First-principles data

As measured, unstrained Ni (Fm-3m) has a saturation moment per atom of 0.6 μB (bulk). When Ni (uniaxially strained by +1.5% along [111]) is calculated with GGA-PBEsol, the total magnetic moment per atom is 0.60 μ_B/atom.

In the lab, unstrained C (R-3m) shows a volume of 8.74 Å³/atom (diffraction). When 3R graphite (C) (uniaxially strained by -1.2% along [1$\bar{1}$00]) is calculated with DFT-LDA (remark: doubtful: the cells may differ in a second way, such as a distortion that only some of them made, so their differences needn't come from the stated change), the mean atomic volume is 8.3 A^3/atom.

When PtSnVS$_{6}$ (space group Cm) is calculated with rev-vdW-DF2, the calculated VBM–CBM gap is 0.00 eV.

In the lab, unstrained Pb3O4 (P42/mbc) shows a volume of 18.20 Å³/atom (293 K, diffraction). We ran PET-OMat-S (machine-learned potential) on minium (Pb$_{3}$O$_{4}$) (uniaxially strained by -3.6% along [110]) and found that its mean atomic volume is 19.3 A^3/atom.

When Ba2SrTi3O9 (space group Cm) (+1.5% shear strain between [001] and [100]) is calculated with GGA-PBEsol, the conduction-band effective mass is 0.72 m₀.

When CoFe$_{2}$YC (space group P4/mmm) is calculated with r2SCAN+rVV10, the total magnetic moment per atom is 1.18 μ_B/atom.

When MnTlF$_{3}$ (space group Pm$\bar{3}$m) is calculated with LDA+U (remark: doubtful), the hole effective mass m$_{h}$* harmonically averaged over directions is 3.218 m₀.

When Co$_{2}$HfMg (space group Fm$\bar{3}$m) is calculated with GGA-PBEsol, the mean atomic volume is 13.8 A^3/atom.

We ran DFT-LDA on UIr3B2 (space group P6/mmm) (+1.5% uniaxial strain along [0001]) (remark: without LO-TO splitting) and found that its highest phonon wavenumber at q = 0 (without LO–TO splitting) is 665 cm-1.

As measured, Cr2B3 (Cmcm) has a volume of 8.10 Å³/atom (diffraction). When Cr$_{2}$B$_{3}$ (space group Cmcm) is calculated with MACE-MPA-0 (machine-learned potential), the mean atomic volume is 7.8 A^3/atom.

Measurements on unstrained Sn2Ir (Fm-3m) find a band gap of 0 eV (a metal, no gap). When Sn$_{2}$Ir (space group Fm$\bar{3}$m) ((001) plane strained biaxially by +1.6%) is calculated with DFT-LDA, the calculated VBM–CBM gap is 0.00 eV.

We ran r²SCAN on La$_{2}$O$_{3}$ (space group Pnma) ((100) plane strained biaxially by -0.5%) and found that its conduction-band effective mass is 0.82 m₀.

We ran r²SCAN on ZrPbSc$_{2}$O$_{6}$ (space group R3) and found that its formation energy is -3.26 eV atom⁻¹.

We ran r2SCAN+rVV10 on CrW$_{2}$Se$_{4}$Te$_{2}$ (space group P3m1) ((0001) plane strained biaxially by +0.75%) and found that its E$_{strain}$ is 1.516 meV per atom and its average of the two in-plane principal stresses (tension taken as positive) is 1.482 GPa.

We ran WC on PtNiBa$_{2}$O$_{6}$ (space group P3m1) (remark: doubtful: it includes the strain energy of another functional's geometry) and found that its formation energy is -1.66 eV atom⁻¹.

We ran PBEsol+DMFT on ordered Hf$_{1.5}$Ti$_{0.5}$BiAs (space group P$\bar{6}$m2) and found that its highest long-lived on-site d-electron moment in the paramagnetic (PM) phase is 0.131 Bohr magnetons, its largest equal-time local magnetic moment of any d shell is 1.663 Bohr magnetons and its quasiparticle mass enhancement 1/Z is 1.100.